PBEsol predicts that NaLi2Zr3Rh3Sn3 (Imm2) (at 3 GPa) (remark: without LO-TO splitting) has a highest Γ-point phonon frequency of 407 1/cm.
r2SCAN gives 27R-silicon carbide (remark: without LO-TO splitting) a highest Γ-point phonon frequency of 963 1/cm. When SiC (3C (zinc blende), F-43m) is measured, the highest zone-centre phonon is 797.5 cm⁻¹ (292 K, FTIR reflectance).
LDA predicts that MnAl5 (P-62m) (+1% biaxial strain in the (0001) plane) (remark: without LO-TO splitting) has a highest Γ-point phonon frequency of 420 1/cm.
PBEsol gives GaAl2P2As (I-4m2) (+4.5% uniaxial strain along [110]) (remark: without LO-TO splitting) a highest Γ-point phonon frequency of 424 1/cm.
PET-OMat-S (machine-learned potential) gives Co6ZnGaGe4 (No. 191) (remark: without LO-TO splitting) a highest Γ-point phonon frequency of 363 1/cm.
GFN1-xTB (tight binding) gives Mo3S5Se (No. 146) (remark: doubtful: it relaxed to a cell whose proportions differ from the given one's by over 8%; without LO-TO splitting) a highest Γ-point phonon frequency of 376 1/cm.
PBEsol gives Ba2CuO3 (No. 71) (uniaxial strain ε = +0.5% along [001]) (remark: without LO-TO splitting) a highest Γ-point phonon frequency of 462 1/cm.
PBEsol gives ScZrW4 (F-43m) (-1.5% biaxial strain in the (111) plane) (remark: without LO-TO splitting) a highest Γ-point phonon frequency of 272 1/cm.